{"compound": "B₃N₂P", "space_group": "#44", "method": "BLYP", "volume [Å³/atom]": 8}
{"compound": "LiTiNO", "space_group": "#59", "method": "r2SCAN meta-GGA", "volume [Å³/atom]": 9}
{"compound": "Sc₂CuAgSe₄", "space_group": "#8", "method": "r2SCAN meta-GGA", "volume [Å³/atom]": 22}
{"compound": "CdS", "space_group": "#160", "method": "Stillinger-Weber (force field)", "volume [Å³/atom]": 25, "lab value": "CdS (F-43m): volume 24.81 Å³/atom (diffraction)"}